DFT results

crystal, symmetry, case, observed, theory, remark, result
Ti5CN4, "R-3m, No. 166", -, -, DFT-LDA, -, density of states within about 0.4 eV of the Fermi energy 0.360 states/eV per atom
L12-ordered Au3Cu, -, "Zn(Cu) center, 1 of 8 replaced", -, r²SCAN, -, density of states within about 0.4 eV of the Fermi energy 0.285 states/eV per atom
Ge2SiC, "P3m1, No. 156", "As(Ge) center (3-fold site), 1 of 18 replaced", -, GGA-PBE, -, density of states within about 0.4 eV of the Fermi energy 0.147 states/eV per atom
iridium dioxide (IrO2), "Cmmm, No. 65", "neutral V(Ir) center (site 2 of 2), 24-atom simulation cell, +1% equibiaxial strain parallel to (110)", -, GGA-PBEsol, -, density of states within about 0.4 eV of the Fermi energy 0.594 states/eV per atom
TiTaAl6, "Cmmm, No. 65", "neutral V(Ta) center, 32 atoms/cell", -, DFT-LDA, -, density of states within about 0.4 eV of the Fermi energy 0.329 states/eV per atom
IrWO5, Amm2, "neutral W vacancy, 28-atom cell", -, GGA-PBEsol, -, density of states within about 0.4 eV of the Fermi energy 0.476 states/eV per atom
NbSiC2, "P63mc, No. 186", "neutral O(i) center, 32 atoms/cell", -, SCAN, -, density of states within about 0.4 eV of the Fermi energy 0.331 states/eV per atom
palladium (Pd), -, -, -, r²SCAN, doubtful, density of states within about 0.4 eV of the Fermi energy 1.578 states/eV per atom
Re3As2S3, P-62m, "neutral S-on-Re antisite, 24-atom cell", -, GGA-PBEsol, -, density of states within about 0.4 eV of the Fermi energy 0.569 states/eV per atom
NbMoSe2S2, "P3m1, No. 156", "neutral V(S) center (next to 3 Nb), 24 atoms/cell", -, GGA-PBE, -, density of states within about 0.4 eV of the Fermi energy 0.301 states/eV per atom
WVS4, -, free-standing 2D crystal, -, GGA-PBEsol, -, density of states within about 0.4 eV of the Fermi energy 0.472 states/eV per atom
Zr3MoC4, R-3m, "neutral Mo-on-Zr antisite (site 1 of 2), 32-atom cell", -, DFT-LDA, -, density of states within about 0.4 eV of the Fermi energy 0.285 states/eV per atom
MoN, P63/mmc, "O substituting for N, 6.25% O", -, GGA-PBE, -, density of states within about 0.4 eV of the Fermi energy 0.466 states/eV per atom
FeCoNi6, "P4/mmm, No. 123", "neutral V(Ni) center (next to 2 Co, 2 Fe and 8 Ni), 32 atoms/cell", -, GGA-PBEsol, -, density of states within about 0.4 eV of the Fermi energy 1.151 states/eV per atom; spin polarization P close to the Fermi level -66.83 %; total spin magnetic moment of the cell 33.45 μ_B; maximum local spin moment 2.846 μ_B
KBa, "Pm-3m, No. 221", -, -, DFT-LDA, -, "density of states within about 0.4 eV of the Fermi energy 1.459 states/eV per atom; mixing enthalpy (reference states: K and Ba, both in space group Im-3m) 164.6 meV per atom"
GaAlNAs, "R3m, No. 160", "S(As) center, 1 of 7 replaced", -, DFT-LDA, -, density of states within about 0.4 eV of the Fermi energy 0.101 states/eV per atom
A15 V3Ir, "Pm-3n, No. 223", "neutral vanadium-on-Ir antisite defect, 32 atoms/cell", -, GGA-PBEsol, -, density of states within about 0.4 eV of the Fermi energy 0.806 states/eV per atom
bcc iron, "Im-3m, No. 229", -, "ordered moment = 2.2 μB (for Fe, neutron scattering)", revPBE, -, density of states within about 0.4 eV of the Fermi energy 0.908 states/eV per atom; spin polarization P close to the Fermi level 28.93 %; maximum local spin moment 2.202 μ_B
Fe3Pt3SbAs2, P-62m, -, -, GGA-PBEsol, -, density of states within about 0.4 eV of the Fermi energy 1.069 states/eV per atom; spin polarization P close to the Fermi level -58.77 %; maximum local spin moment 2.611 μ_B
HfMoPb2S4, "P-6m2, No. 187", -, -, GGA-PBE, -, density of states within about 0.4 eV of the Fermi energy 0.488 states/eV per atom
MnZn5O6, "P3m1, No. 156", -, -, r²SCAN, -, density of states within about 0.4 eV of the Fermi energy 0.042 states/eV per atom; spin polarization P close to the Fermi level 66.85 %; maximum local spin moment 4.427 μ_B
FeCoNi2B4, Pm, -, -, RPBE, -, density of states within about 0.4 eV of the Fermi energy 0.394 states/eV per atom
TiSe, P63/mmc, "neutral Se vacancy, 36-atom cell", -, GGA-PBEsol, -, density of states within about 0.4 eV of the Fermi energy 0.734 states/eV per atom
PdTeSe, "P3m1, No. 156", "Br(Se) center (site 1 of 3), 1 of 12 replaced", -, PBE+D3(BJ), -, density of states within about 0.4 eV of the Fermi energy 0.479 states/eV per atom
TaNbCN, "P3m1, No. 156", -, -, LAK, -, density of states within about 0.4 eV of the Fermi energy 0.494 states/eV per atom
LaCu2Ge2, I4/mmm, "neutral La-on-Cu antisite, 25-atom cell", -, GGA-PBE, -, density of states within about 0.4 eV of the Fermi energy 0.322 states/eV per atom
PdRu, "C2/m, No. 12", -, -, PW91, -, density of states within about 0.4 eV of the Fermi energy 1.338 states/eV per atom
titanium(IV) sulfide (TiS2), "P-3m1, No. 164", "neutral Ti(i) center, 27 atoms/cell", -, GFN1-xTB (tight binding), doubtful: it relaxed to a cell whose proportions differ from the given one's by over 8%, density of states within about 0.4 eV of the Fermi energy 0.932 states/eV per atom
Ge2InSbTe5, P3m1, "I substituting for Te (site 3 of 5), 1 in 20", -, r2SCAN+rVV10, -, density of states within about 0.4 eV of the Fermi energy 0.281 states/eV per atom
Ti2MnCo, Fm-3m, -, -, RPBE, -, density of states within about 0.4 eV of the Fermi energy 0.543 states/eV per atom
NiPdGeSi, "Pm, No. 6", -, -, LDA (VWN), -, density of states within about 0.4 eV of the Fermi energy 0.298 states/eV per atom
HfZrN2, "P-3m1, No. 164", "Mo(Hf) center, 1 of 8 replaced", -, GGA-PBE, -, density of states within about 0.4 eV of the Fermi energy 0.291 states/eV per atom